Computed values

crystal	space group	case	theory	result	experimental value
VCo	Pm-3m	+3% uniaxial strain along [111], other dimensions held	DFT-PBEsol	electronic density of states near the Fermi level (within about 0.2 eV) 1.067 states/eV per atom; average electron speed at the Fermi level 2.541 10⁵ m/s; spin polarization around the Fermi energy 69.34 %; max. atomic spin moment m_s 1.211 Bohr magnetons; magnetocrystalline anisotropy K per atom (K > 0 for an easy axis) 0.002 meV atom⁻¹; magnetocrystalline anisotropy energy density (positive for an easy axis) 0.026 MJ/m³	-
Re₂WS₄Se₂	P6̄m2	-	HSEsol	computed bandgap energy 0.00 eV	-
MnGeN₂	P6₃/mmc	-	HISS	B_0 215 GPa	-
AgC₅N₆H₃	P2₁/c	-	DFT-r2SCAN	b 12.59 Å; c-axis length 14.50 Å; mass per unit volume 2.621 g/cm^3; average nearest-neighbor distance ⟨d_NN⟩ 1.293 Å; β angle of the conventional unit cell 91.02 degrees; minimum first-shell distance around H 1.082 Å	a = 3.546, b = 12.373, c = 14.679 Å (single crystal, single-crystal X-ray diffraction, on the paper's own axes)